Computed values

crystal, symmetry, system, theory, remark, result, observed
half-Heusler IrTaGe, -, temperature: 300, Boltzmann equation in r2SCAN, -, "average κ_L (r2SCAN, 300 K) 34.8 W/(m K); smallest eigenvalue of the κ_L tensor at 300 K (r2SCAN-BTE) 34.78 W/(m K); max/min LTC anisotropy at 300 K (DFT-r2SCAN + BTE) 1.00; ⟨Γ/ω⟩ (phonon BTE, r2SCAN, 300 K) 0.22 %; r2SCAN BTE coherent share of κ_lat at 300 K 0.38 %", -
YRhTe, F-43m, temperature: 300, Boltzmann equation in r2SCAN, -, "average κ_L (r2SCAN, 300 K) 7.2 W/(m K); smallest eigenvalue of the κ_L tensor at 300 K (r2SCAN-BTE) 7.24 W/(m K); max/min LTC anisotropy at 300 K (DFT-r2SCAN + BTE) 1.00; ⟨Γ/ω⟩ (phonon BTE, r2SCAN, 300 K) 0.72 %; r2SCAN BTE coherent share of κ_lat at 300 K 0.72 %", -
antiferroelectric WMgPb2O6, -, temperature: 300, Boltzmann equation in r2SCAN, -, "average κ_L (r2SCAN, 300 K) 1.17 W/(m K); smallest eigenvalue of the κ_L tensor at 300 K (r2SCAN-BTE) 0.89 W/(m K); max/min LTC anisotropy at 300 K (DFT-r2SCAN + BTE) 1.67; ⟨Γ/ω⟩ (phonon BTE, r2SCAN, 300 K) 6.70 %; r2SCAN BTE coherent share of κ_lat at 300 K 45.00 %", -
La2MgSnO6, P21/c, temperature: 300, Boltzmann equation in r2SCAN, -, "average κ_L (r2SCAN, 300 K) 4.8 W/(m K); smallest eigenvalue of the κ_L tensor at 300 K (r2SCAN-BTE) 4.28 W/(m K); max/min LTC anisotropy at 300 K (DFT-r2SCAN + BTE) 1.22; ⟨Γ/ω⟩ (phonon BTE, r2SCAN, 300 K) 2.46 %; r2SCAN BTE coherent share of κ_lat at 300 K 8.00 %", -
BePo, P6_3mc, temperature: 300, Boltzmann equation in r2SCAN, -, "average κ_L (r2SCAN, 300 K) 35.6 W/(m K); smallest eigenvalue of the κ_L tensor at 300 K (r2SCAN-BTE) 34.54 W/(m K); max/min LTC anisotropy at 300 K (DFT-r2SCAN + BTE) 1.05; ⟨Γ/ω⟩ (phonon BTE, r2SCAN, 300 K) 0.60 %; r2SCAN BTE coherent share of κ_lat at 300 K 0.08 %", -
GaZnON, P3m1, temperature: 300, Boltzmann equation in r2SCAN, -, "average κ_L (r2SCAN, 300 K) 70.1 W/(m K); smallest eigenvalue of the κ_L tensor at 300 K (r2SCAN-BTE) 61.24 W/(m K); max/min LTC anisotropy at 300 K (DFT-r2SCAN + BTE) 1.22; ⟨Γ/ω⟩ (phonon BTE, r2SCAN, 300 K) 0.70 %; r2SCAN BTE coherent share of κ_lat at 300 K 0.00 %", -
GaSiCN, P3m1, temperature: 300, Boltzmann equation in r2SCAN, -, "average κ_L (r2SCAN, 300 K) 205.7 W/(m K); smallest eigenvalue of the κ_L tensor at 300 K (r2SCAN-BTE) 174.80 W/(m K); max/min LTC anisotropy at 300 K (DFT-r2SCAN + BTE) 1.26; ⟨Γ/ω⟩ (phonon BTE, r2SCAN, 300 K) 0.25 %; r2SCAN BTE coherent share of κ_lat at 300 K 0.02 %", -
Os2GeSi2, Pbcn, temperature: 300, Boltzmann equation in r2SCAN, -, "average κ_L (r2SCAN, 300 K) 5.16 W/(m K); smallest eigenvalue of the κ_L tensor at 300 K (r2SCAN-BTE) 4.15 W/(m K); max/min LTC anisotropy at 300 K (DFT-r2SCAN + BTE) 1.52; average frequency-normalised phonon broadening at 300 K at the r2SCAN level 1.7 %; r2SCAN BTE coherent share of κ_lat at 300 K 8.00 %", -
RuFeP8, C2, temperature: 300, Boltzmann equation in r2SCAN, -, "average κ_L (r2SCAN, 300 K) 28.2 W/(m K); smallest eigenvalue of the κ_L tensor at 300 K (r2SCAN-BTE) 22.55 W/(m K); max/min LTC anisotropy at 300 K (DFT-r2SCAN + BTE) 1.49; ⟨Γ/ω⟩ (phonon BTE, r2SCAN, 300 K) 0.27 %; r2SCAN BTE coherent share of κ_lat at 300 K 0.28 %", -
RhSc3O6, R-3, temperature: 300, Boltzmann equation in r2SCAN, -, "average κ_L (r2SCAN, 300 K) 16.3 W/(m K); smallest eigenvalue of the κ_L tensor at 300 K (r2SCAN-BTE) 15.63 W/(m K); max/min LTC anisotropy at 300 K (DFT-r2SCAN + BTE) 1.07; ⟨Γ/ω⟩ (phonon BTE, r2SCAN, 300 K) 0.99 %; r2SCAN BTE coherent share of κ_lat at 300 K 3.52 %", -
TaRbN2, Pna2_1, temperature: 300, Boltzmann equation in r2SCAN, -, "average κ_L (r2SCAN, 300 K) 1.62 W/(m K); smallest eigenvalue of the κ_L tensor at 300 K (r2SCAN-BTE) 1.32 W/(m K); max/min LTC anisotropy at 300 K (DFT-r2SCAN + BTE) 1.48; ⟨Γ/ω⟩ (phonon BTE, r2SCAN, 300 K) 5.22 %; r2SCAN BTE coherent share of κ_lat at 300 K 27.20 %", -
Ir3RhS6, R3, temperature: 300, Boltzmann equation in r2SCAN, -, "average κ_L (r2SCAN, 300 K) 24.7 W/(m K); smallest eigenvalue of the κ_L tensor at 300 K (r2SCAN-BTE) 24.13 W/(m K); max/min LTC anisotropy at 300 K (DFT-r2SCAN + BTE) 1.08; ⟨Γ/ω⟩ (phonon BTE, r2SCAN, 300 K) 0.34 %; r2SCAN BTE coherent share of κ_lat at 300 K 0.32 %", -
Mg2Si, Fm-3m, temperature: 300, Boltzmann equation in r2SCAN, -, "average κ_L (r2SCAN, 300 K) 12.44 W/(m K); smallest eigenvalue of the κ_L tensor at 300 K (r2SCAN-BTE) 12.44 W/(m K); max/min LTC anisotropy at 300 K (DFT-r2SCAN + BTE) 1.00; ⟨Γ/ω⟩ (phonon BTE, r2SCAN, 300 K) 1.40 %; r2SCAN BTE coherent share of κ_lat at 300 K 1.00 %", "thermal conductivity 7.92 W/(m K) (300 K, measured total)"
ZnGa2SnP4, I-4, temperature: 300, Boltzmann equation in r2SCAN, -, "average κ_L (r2SCAN, 300 K) 48.0 W/(m K); smallest eigenvalue of the κ_L tensor at 300 K (r2SCAN-BTE) 46.76 W/(m K); max/min LTC anisotropy at 300 K (DFT-r2SCAN + BTE) 1.04; ⟨Γ/ω⟩ (phonon BTE, r2SCAN, 300 K) 0.46 %; r2SCAN BTE coherent share of κ_lat at 300 K 0.16 %", -
zinc-blende BeSe, F-43m, temperature: 300, Boltzmann equation in r2SCAN, -, "average κ_L (r2SCAN, 300 K) 100.0 W/(m K); smallest eigenvalue of the κ_L tensor at 300 K (r2SCAN-BTE) 99.98 W/(m K); max/min LTC anisotropy at 300 K (DFT-r2SCAN + BTE) 1.00; ⟨Γ/ω⟩ (phonon BTE, r2SCAN, 300 K) 0.20 %; r2SCAN BTE coherent share of κ_lat at 300 K 0.34 %", -
La2O2Te, P-3m1, temperature: 300, Boltzmann equation in r2SCAN, -, "average κ_L (r2SCAN, 300 K) 8 W/(m K); smallest eigenvalue of the κ_L tensor at 300 K (r2SCAN-BTE) 7.44 W/(m K); max/min LTC anisotropy at 300 K (DFT-r2SCAN + BTE) 1.21; ⟨Γ/ω⟩ (phonon BTE, r2SCAN, 300 K) 2.20 %; r2SCAN BTE coherent share of κ_lat at 300 K 2.00 %", -
Al3MgSiAs5, C222_1, temperature: 300, Boltzmann equation in r2SCAN, -, "average κ_L (r2SCAN, 300 K) 32.4 W/(m K); smallest eigenvalue of the κ_L tensor at 300 K (r2SCAN-BTE) 25.62 W/(m K); max/min LTC anisotropy at 300 K (DFT-r2SCAN + BTE) 1.40; ⟨Γ/ω⟩ (phonon BTE, r2SCAN, 300 K) 0.39 %", -
AlReSi, I4mm, temperature: 300, Boltzmann equation in r2SCAN, -, "average κ_L (r2SCAN, 300 K) 24.1 W/(m K); smallest eigenvalue of the κ_L tensor at 300 K (r2SCAN-BTE) 23.01 W/(m K); max/min LTC anisotropy at 300 K (DFT-r2SCAN + BTE) 1.07; ⟨Γ/ω⟩ (phonon BTE, r2SCAN, 300 K) 0.62 %; r2SCAN BTE coherent share of κ_lat at 300 K 0.30 %", -
Bi2Pd2TiCa, I-42d, temperature: 300, Boltzmann equation in r2SCAN, -, "average κ_L (r2SCAN, 300 K) 3.4 W/(m K); smallest eigenvalue of the κ_L tensor at 300 K (r2SCAN-BTE) 3.19 W/(m K); max/min LTC anisotropy at 300 K (DFT-r2SCAN + BTE) 1.10; ⟨Γ/ω⟩ (phonon BTE, r2SCAN, 300 K) 1.00 %; r2SCAN BTE coherent share of κ_lat at 300 K 3.00 %", -
WCrO4, C2/m, temperature: 300, Boltzmann equation in r2SCAN, without scattering by spins, "average κ_L (r2SCAN, 300 K) 36.3 W/(m K); smallest eigenvalue of the κ_L tensor at 300 K (r2SCAN-BTE) 25.78 W/(m K); max/min LTC anisotropy at 300 K (DFT-r2SCAN + BTE) 2.02", -
Zn2GeS2, Imm2, temperature: 300, Boltzmann equation in r2SCAN, -, "average κ_L (r2SCAN, 300 K) 16.9 W/(m K); ⟨Γ/ω⟩ (phonon BTE, r2SCAN, 300 K) 1.75 %; r2SCAN BTE coherent share of κ_lat at 300 K 2.65 %", -
ordered Sn0.5Si0.5, F-43m, temperature: 300, Boltzmann equation in r2SCAN, -, "average κ_L (r2SCAN, 300 K) 81.5 W/(m K); smallest eigenvalue of the κ_L tensor at 300 K (r2SCAN-BTE) 81.52 W/(m K); max/min LTC anisotropy at 300 K (DFT-r2SCAN + BTE) 1.00; ⟨Γ/ω⟩ (phonon BTE, r2SCAN, 300 K) 0.13 %; r2SCAN BTE coherent share of κ_lat at 300 K 0.31 %", -
V4Ta2O9, P-3c1, temperature: 300, Boltzmann equation in r2SCAN, without scattering by spins, "average κ_L (r2SCAN, 300 K) 10.1 W/(m K); smallest eigenvalue of the κ_L tensor at 300 K (r2SCAN-BTE) 9.75 W/(m K); max/min LTC anisotropy at 300 K (DFT-r2SCAN + BTE) 1.06", -
AlSi3C3N, P3m1, temperature: 300, Boltzmann equation in r2SCAN, -, "average κ_L (r2SCAN, 300 K) 306.7 W/(m K); smallest eigenvalue of the κ_L tensor at 300 K (r2SCAN-BTE) 225.91 W/(m K); max/min LTC anisotropy at 300 K (DFT-r2SCAN + BTE) 1.54; ⟨Γ/ω⟩ (phonon BTE, r2SCAN, 300 K) 0.15 %; r2SCAN BTE coherent share of κ_lat at 300 K 0.04 %", -
ordered Sn0.5Ge0.5O2, Cmmm, temperature: 300, Boltzmann equation in r2SCAN, -, "average κ_L (r2SCAN, 300 K) 32.6 W/(m K); smallest eigenvalue of the κ_L tensor at 300 K (r2SCAN-BTE) 25.41 W/(m K); max/min LTC anisotropy at 300 K (DFT-r2SCAN + BTE) 1.48; ⟨Γ/ω⟩ (phonon BTE, r2SCAN, 300 K) 1.07 %; r2SCAN BTE coherent share of κ_lat at 300 K 0.86 %", -
Cu2NdBS4, P3_121, temperature: 300, Boltzmann equation in r2SCAN, -, "average κ_L (r2SCAN, 300 K) 2.4 W/(m K); smallest eigenvalue of the κ_L tensor at 300 K (r2SCAN-BTE) 2.30 W/(m K); max/min LTC anisotropy at 300 K (DFT-r2SCAN + BTE) 1.07; average frequency-normalised phonon broadening at 300 K at the r2SCAN level 3.1 %; r2SCAN BTE coherent share of κ_lat at 300 K 10.26 %", -
Be7SiN6, Pmm2, temperature: 300, Boltzmann equation in r2SCAN, -, "average κ_L (r2SCAN, 300 K) 41.0 W/(m K); smallest eigenvalue of the κ_L tensor at 300 K (r2SCAN-BTE) 30.39 W/(m K); max/min LTC anisotropy at 300 K (DFT-r2SCAN + BTE) 1.87; ⟨Γ/ω⟩ (phonon BTE, r2SCAN, 300 K) 0.70 %; r2SCAN BTE coherent share of κ_lat at 300 K 1.30 %", -
PbTeO3, P41, temperature: 300, Boltzmann equation in r2SCAN, -, "average κ_L (r2SCAN, 300 K) 0.74 W/(m K); smallest eigenvalue of the κ_L tensor at 300 K (r2SCAN-BTE) 0.72 W/(m K); max/min LTC anisotropy at 300 K (DFT-r2SCAN + BTE) 1.08; ⟨Γ/ω⟩ (phonon BTE, r2SCAN, 300 K) 6.60 %; r2SCAN BTE coherent share of κ_lat at 300 K 39.41 %", -
SiB4O8, Pba2, temperature: 300, Boltzmann equation in r2SCAN, -, "average κ_L (r2SCAN, 300 K) 49.9 W/(m K); smallest eigenvalue of the κ_L tensor at 300 K (r2SCAN-BTE) 46.85 W/(m K); max/min LTC anisotropy at 300 K (DFT-r2SCAN + BTE) 1.14; ⟨Γ/ω⟩ (phonon BTE, r2SCAN, 300 K) 0.41 %; r2SCAN BTE coherent share of κ_lat at 300 K 0.93 %", -
Ti3Al2Si2O13, P312, temperature: 300, Boltzmann equation in r2SCAN, -, "average κ_L (r2SCAN, 300 K) 8 W/(m K); smallest eigenvalue of the κ_L tensor at 300 K (r2SCAN-BTE) 6.55 W/(m K); max/min LTC anisotropy at 300 K (DFT-r2SCAN + BTE) 1.34; ⟨Γ/ω⟩ (phonon BTE, r2SCAN, 300 K) 2.10 %; r2SCAN BTE coherent share of κ_lat at 300 K 8.00 %", -
VLiO3, P2_1/c, temperature: 300, Boltzmann equation in r2SCAN, -, "average κ_L (r2SCAN, 300 K) 1.62 W/(m K); smallest eigenvalue of the κ_L tensor at 300 K (r2SCAN-BTE) 1.17 W/(m K); max/min LTC anisotropy at 300 K (DFT-r2SCAN + BTE) 2.00; ⟨Γ/ω⟩ (phonon BTE, r2SCAN, 300 K) 7.50 %; r2SCAN BTE coherent share of κ_lat at 300 K 42.00 %", -
cubic BN, -, temperature: 300, Boltzmann equation in r2SCAN, -, "average κ_L (r2SCAN, 300 K) 849.7 W/(m K); smallest eigenvalue of the κ_L tensor at 300 K (r2SCAN-BTE) 849.73 W/(m K); max/min LTC anisotropy at 300 K (DFT-r2SCAN + BTE) 1.00; ⟨Γ/ω⟩ (phonon BTE, r2SCAN, 300 K) 0.04 %; r2SCAN BTE coherent share of κ_lat at 300 K 0.14 %", "thermal conductivity 7.6 W/(cm K), or 760 W/(m K) (zincblende, 298 K)"